| crystal | space group | system | theory | remark | volume [Å³/atom] | experiment |
|---|---|---|---|---|---|---|
| Ge2Sn | P3m1 | - | PET-OMAD-S (machine-learned potential) | - | 26.6 | - |
| Cd3Y2Pb3 | P-6m2 | - | PET-OMat-S (machine-learned potential) | - | 29.5 | - |
| W3VS8 | Pmm2 | -0.8% [100] uniaxial strain | PBE+D3(BJ) | - | 17.0 | - |
| ZnSiN2 | P21/c | - | PBE | - | 11.2 | - |
| WMoN2 | P-3m1 | - | MACE-MPA-0 (machine-learned potential) | - | 10.0 | - |
| alpha-germanium monoselenide | - | - | rev-vdW-DF2 | - | 23.6 | volume = 22.91 Å³/atom (diffraction) |
| manganese dichloride (MnCl2) | P-3m1 | - | rev-vdW-DF2 | not the ground state | 22.3 | - |
| Mo3IrCuAl3 | P3m1 | -1% biaxial strain parallel to (0001) | PBEsol | - | 15.2 | - |
| InAlN2 | P3m1 | +2% [0001] uniaxial strain | PBE | - | 13.4 | - |
| zinc-blende CdS | F-43m | -1% biaxial strain in the (001) plane | LDA | - | 23.7 | unstrained CdS (F-43m): volume = 24.81 Å³/atom (diffraction) |
| ZrVC2 | P4/mmm | - | PET-OMAD-S (machine-learned potential) | - | 10.8 | - |
| CaAl2C2 | P2/m | - | PBEsol | - | 14.5 | - |
| magnesium germanium nitride (MgGeN2) | P3m1 | +0.5% biaxial strain parallel to (0001) | LDA | - | 11.8 | - |
| Ba2SrTi3O9 | Cmmm | - | MACE-MPA-0 (machine-learned potential) | - | 12.8 | - |
| Ca2TiRuO6 | P4/mmm | - | LDA | - | 11.0 | - |
| chromium(VI) oxide (CrO3) | Ama2 | -2.4% biaxial strain parallel to (001) | PET-OMat-S+D3(BJ) (machine-learned potential) | - | 14.2 | unstrained CrO3 (Ama2): volume = 14.71 Å³/atom (diffraction) |
| Hf3NbC4 | Pm-3m | P = 4 GPa | PBEsol | - | 11.8 | - |
| MgZnO2 | R-3m | -0.5% [11-20] uniaxial strain | rigid-ion Morse (force field) | - | 9.3 | - |
| cubic perovskite yttrium monoaluminate | - | P = 2.5 GPa | PBE | - | 10.1 | YAlO3 (P63/mmc) at ambient pressure: volume = 12.34 Å³/atom (diffraction) |
| ZrCuPb2 | P4/nmm | - | PET-MAD-S 1.6 (machine-learned potential) | - | 21.8 | - |
| LaCo2Si | R-3m | - | PBE | - | 17.5 | - |
| Pd4Au3Ag2Sn3 | P-3m1 | - | PBEsol | - | 17.1 | - |
| beryllium selenide (BeSe) | P4_2/mnm | - | r²SCAN | - | 18.1 | - |
| BiSbSeTe2 | R3m | +1.2% biaxial strain parallel to (0001) | PET-OMat-S+D3(BJ) (machine-learned potential) | - | 31.0 | - |
| Pb2Hg2S3Se | P3m1 | - | PBEsol | - | 30.5 | - |
| Ba2OsGaO6 | Fm-3m | - | r²SCAN | not the ground state | 12.8 | - |
| AgAlB4C4 | P2/m | - | PET-OMat-S (machine-learned potential) | - | 9.6 | - |
| InGaSeTe | Ima2 | +1% biaxial strain parallel to (001) | MACE-MPA-0 (machine-learned potential) | - | 29.9 | - |
| CdTaO3 | Pm-3m | - | SevenNet-0 (machine-learned potential) | - | 13.0 | - |
| LaScB2O6 | R-3 | +1.5% [11-20] uniaxial strain | vdW-DF-C09 | - | 11.7 | - |
| NbTi2O6 | P-3m1 | - | PBE | - | 9.8 | - |
| GeSiP2 | P3m1 | - | rVV10 | - | 23.7 | - |